{"compound": "SiO2", "space_group": "P212121", "system": "(100) plane strained biaxially by -1.5%", "method": "GGA-PBE", "unit cell dimension a [Å]": 7.071, "lattice parameter b [Å]": 7.079, "length of lattice vector c [Å]": 7.080, "density [g/cm^3]": 2.252, "average distance from each atom to its closest neighbor [Å]": 1.626, "min. O–1NN distance [Å]": 1.626, "measured": "SiO2 (P212121): a = 7.09, b = 7.22, c = 7.3 Å (diffraction, on the paper's own axes); unstrained SiO2 (β-tridymite, P212121): density 2.239 g/cm³ (428 K)"}